DFT results

compound & space group & system & expt. & functional & remark & result \\
\hline
Al2GaLuO6 & R3 & +2.4% equibiaxial strain in (10-10), other strain components zero & - & DFT (PBE) & - & average electron effective mass 0.34 m_e \\
Li2SrTaNbSe7 & Cmmm & - & - & DFT (PBE) & - & mean atomic volume 23.7 Å³ per atom \\
LuSc5Ta2O14 & C2 & +2.4% biaxial strain in the (001) plane & - & DFT (PBEsol) & - & computed minimum vertical band gap 3.397 eV \\
Ti4Pb2O9F2 & C2/m & +3.38% [010]/[100] shear strain & - & DFT (PBEsol) & - & mean distance to the closest neighbouring atom 1.980 angstrom; shortest F–X distance (X in the first shell) 2.277 angstrom; distance from F to its farthest first-shell neighbor 2.581 angstrom \\
Al4Ba & I4/mmm & -1.5% strain applied along the [001] axis & - & revPBE+SOC & - & density of states N(E) averaged over approximately EF ± 0.2 eV 0.298 states/eV per atom \\
Au & I4/mmm & - & Au (Fm-3m): bulk modulus 165 GPa & CHGNet 0.3.0 (machine-learned potential) & doubtful & incompressibility 107 GPa \\
Sn2Nb3Ta3 & Pmm2 & - & - & DFT (PBE) & - & density of states N(E) averaged over approximately EF ± 0.2 eV 1.161 states/eV per atom \\
B1 InN & - & - & - & DFT-LDA & doubtful & density of states N(E) averaged over approximately EF ± 0.2 eV 0.041 states/eV per atom \\
NbSSe & P3m1 & +2.4% equibiaxial strain in (0001), other strain components zero & - & GFN1-xTB (tight binding) & - & density of states N(E) averaged over approximately EF ± 0.4 eV 1.053 states/eV per atom; E(ε) − E(0) 8.745 meV atom⁻¹; average in-plane stress (tensile positive) 3.139 GPa \\
GaBN2 & P-6m2 & - & - & vdW-DF-C09 & - & computed minimum vertical band gap 1.813 eV \\
TaSiGe2 & R3m & - & - & DFT (PBEsol) & - & mass density 6.519 g/cm^3; mean distance to the closest neighbouring atom 2.430 angstrom; a-axis lattice constant 3.830 angstrom; unit-cell parameter c 21.31 angstrom; mean distance d_avg of the 4 nearest atoms from the Ta site 2.538 angstrom \\
AlGaLu2O6 & P-6m2 & - & - & DFT-LDA & - & a-axis lattice constant 3.371 angstrom; unit-cell parameter c 11.49 angstrom; mass density 7.965 g/cm^3; mean distance to the closest neighbouring atom 1.941 angstrom \\
AlCl3 & - & 2D form & - & r2SCAN meta-GGA & - & a-axis lattice constant 5.946 angstrom; mean distance to the closest neighbouring atom 2.323 angstrom; vertical height h between the lowest and highest atoms 2.651 angstrom; shortest Cl–X distance (X in the first shell) 2.323 angstrom; distance from Cl to its farthest first-shell neighbor 2.323 angstrom \\
WMoS2Te2 & P-6m2 & (0001) biaxial strain, ε = +1.5% & - & MACE-MPA-0+D3(BJ) (machine-learned potential) & - & wavenumber of the lowest-lying optical phonon at the Brillouin zone centre (negative if imaginary) 15.40 cm-1 \\
cubic BP & - & - & volume 11.77 Å³/atom (diffraction) & PET-OMat-S (machine-learned potential) & - & mean atomic volume 11.7 Å³ per atom \\
InOF & Fddd & (010) biaxial strain, ε = -0.75% & - & HSE06@PBE & - & computed minimum vertical band gap 2.935 eV \\
Al3P2As & P3m1 & - & - & DFT (PBE) & - & formation enthalpy -0.57 eV atom⁻¹ \\
rutile GeO2 & P42/mnm & -3.6% strain applied along the [001] axis & unstrained GeO2 (rutile, P42/mnm): highest zone-centre phonon 870 cm⁻¹ (single crystal, nonpolarized backscattering Raman) & rigid-ion Morse (force field) & without LO-TO splitting & ω_max(Γ) 987 cm-1 \\
SnSi3C2Ge2 & P3m1 & - & - & rev-vdW-DF2 & - & mean atomic volume 16.1 Å³ per atom \\
PbSnOBr2 & Immm & - & - & SevenNet-0 (machine-learned potential) & - & mean atomic volume 27.5 Å³ per atom \\
In4AlSb5 & Cm & - & - & DFT (PBE) & - & mean distance d_avg of the 4 nearest atoms from the Al site 2.727 angstrom \\
YNbO4 & P-4m2 & at 4 GPa & - & r2SCAN meta-GGA & doubtful & average electron effective mass 0.68 m_e \\
Zr2CN & P4/mmm & - & - & DFT (PBEsol) & - & incompressibility 254 GPa \\
PtSi & P213 & lattice fixed to that of NiSi & - & DFT (PBEsol) & - & mean distance to the closest neighbouring atom 2.287 angstrom; mean distance d_avg of the 7 nearest atoms from the Pt site 2.388 angstrom \\
Rh2O3 & R-3c & - & - & DFT (PBE) & - & average electron effective mass 2.54 m_e \\
Hf4TaC2N3 & R-3m & (0001) biaxial strain, ε = +1.6% & - & PET-OMAD-S (machine-learned potential) & - & mean atomic volume 11.7 Å³ per atom \\
VScC2 & R-3m & (10-10) biaxial strain, ε = -1.2% & - & DFT (PBE) & - & out-of-plane strain ε⊥ for the (10-10) orientation 0.743 % \\
rock-salt PbSe & Fm-3m & +2% biaxial strain in the (001) plane & - & r2SCAN meta-GGA & - & E(ε) − E(0) 9.082 meV atom⁻¹; average in-plane stress (tensile positive) 2.440 GPa \\
alpha-cristobalite SiO2 & - & - & SiO2 (P42/mnm): optical gap 8.75 eV (single crystal, 290 K, optical absorption threshold) & r2SCAN meta-GGA & - & computed minimum vertical band gap 6.345 eV \\
cubic GaN & - & under an applied pressure of 8 GPa & GaN (P63mc) at ambient pressure: volume 11.52 Å³/atom (diffraction) & DFT (PBEsol) & - & mean atomic volume 10.9 Å³ per atom \\
Mo2SeTe3 & P3m1 & -1% strain applied along the [0001] axis & - & rVV10 & - & mean atomic volume 25.0 Å³ per atom \\
CSi13 & R3 & - & - & r2SCAN meta-GGA & - & incompressibility 106 GPa \\